MACE-MPA-0 (machine-learned potential) gives CdY₂Ag (space group P4/mmm) (+2.4% biaxial strain in the (001) plane) an average volume per atom of 25.9 A^3/atom. r²SCAN gives ordered Ta₀.₅Nb₀.₅P (space group Pmm2) (-0.75% biaxial strain in the (010) plane) a maximum first-shell bond length around tantalum of 2.534 angstrom and a strain component in the direction normal to (010) of 0.610 %. rSCAN predicts that CaRhSi3 (space group I4mm) (on the lattice of CaRhGe3) has a DOS near EF (about ±0.2 eV) of 0.380 states/eV per atom. AM05 predicts that ordered Sn₀.₅Ge₀.₅O₂ (space group Cmmm) (+1.5% biaxial strain in the (001) plane) has an average volume per atom of 11.3 A^3/atom. GGA-PBEsol gives ordered CdS₀.₂₅Te₀.₇₅ (space group Pmm2) a CBM effective mass of 0.06 m0. GW (G0W0 from r²SCAN) gives CsTlInNbTe4 (space group I222) a calculated VBM–CBM gap of 2.09 eV. r²SCAN predicts that CrRu₂Si (space group R3̄m) has a ΔHf of -0.52 eV per atom. GGA-PBEsol predicts that CaZnAsF (space group P4/nmm) (remark: doubtful) has an orientation-averaged phonon thermal conductivity at room temperature of 3.373 W/m·K, a κL (⊥ c, 300 K) of 3.858 W/m·K and a direction-averaged lattice contribution to the thermal conductivity at room temperature with every element isotopically pure of 3.395 W/m·K. PET-MAD-S 1.6 (machine-learned potential) predicts that post-perovskite CaSnO₃ has an orientation-averaged phonon thermal conductivity at room temperature of 13.37 W/m·K and a direction-averaged lattice contribution to the thermal conductivity at room temperature with every element isotopically pure of 13.64 W/m·K. In experiments on CaSnO3 (Pnma), the thermal conductivity is 0.0327 W/(cm K), or 3.27 W/(m K) (ceramic, 318.7 K, sample density 5.08 g/cm3, water absorption 0.57%, longitudinal heat flow). r²SCAN gives MgYAl (space group P6₃/mmc) a DOS near EF (about ±0.2 eV) of 0.661 states/eV per atom. MACE-MPA-0 (machine-learned potential) predicts that YZn₅ (space group F4̄3m) has a ΔHf of -0.15 eV per atom. LDA predicts that K2CdTiO4 (space group I-4) has an average volume per atom of 16.4 A^3/atom. r²SCAN+SOC predicts that ordered Ba₀.₂₅Sr₀.₇₅ClI (space group I4mm) (remark: doubtful) has a CBM effective mass of 0.56 m0. WC gives SrLaNS (space group R3m) (on the lattice of CaLaNS) a calculated minimum direct energy gap of 1.408 eV. PET-MAD-S 1.6 (machine-learned potential) predicts that Sb₂AlAs₃ (space group P3̄m1) (remark: without LO-TO splitting) has a highest Γ-point phonon frequency of 238 cm⁻¹. AM05 gives Pd₆Ag₃AuSn₂ (space group Cm) a DOS near EF (about ±0.4 eV) of 0.312 states/eV per atom. EAM (force field) gives Ta₂Mo (space group P4/nmm) a bulk modulus B0 of 212 GPa. GGA-PBEsol predicts that HfZrMoRh (space group F4̄3m) has an electron-phonon resistivity at 300 K of 16.5 micro-ohm cm. GGA-PBEsol gives LaNi2P2 (space group I4/mmm) (-1% biaxial strain in the (001) plane) a calculated VBM–CBM gap of 0.00 eV. Measurements on unstrained LaNi2P2 (I4/mmm) find a band gap of 0 eV (metallic, no gap). r²SCAN predicts that ordered CdSnP₁.₅Sb₀.₅ (space group C2) has a min. Cd–1NN distance of 2.571 angstrom and a maximum first-shell bond length around cadmium of 2.797 angstrom. HSE06+D3(BJ) predicts that AuSeCl (space group P-1) has a ΔHf of -0.17 eV per atom. r²SCAN predicts that Ba₂AuCu (space group Fm3̄m) has a minimum optical phonon frequency ω_min at the Γ point (imaginary modes negative) of 51.20 cm⁻¹, a λ of 0.643 and an electron mean free path at room temperature of 4.266 nm. GFN1-xTB (tight binding) gives ordered In₀.₅Al₀.₅P (space group P3m1) (+3% biaxial strain in the (0001) plane, other dimensions held) an energy relative to the unstrained structure of 19.76 meV atom⁻¹ and an average in-plane stress (tensile positive) of 4.156 GPa. r²SCAN gives ordered ZnS₀.₂₅Se₀.₂₅Te₀.₅ (space group I4̄2m) a ρ_calc of 5.277 g/cm3, a mean distance to the closest neighbouring atom of 2.453 angstrom, a lattice constant a of 5.836 angstrom, a unit-cell edge length c of 11.60 angstrom and an avg. distance from Zn to its 4 NNs of 2.525 angstrom.